La2CuO4 (Fmmm): theory against experiment

### Volume
| source | value | notes |
|---|---|---|
| PBEsol | 14 Å³/atom | calculated |
| PET-OMat-S (machine-learned potential) | 14.57 Å³/atom | calculated |
| PBE+U | 14.55 Å³/atom | calculated |
| MACE-MPA-0 (machine-learned potential) | 14.67 Å³/atom | calculated |
| revPBE | 14.94 Å³/atom | calculated |
| expt. | 13.65 Å³/atom | diffraction |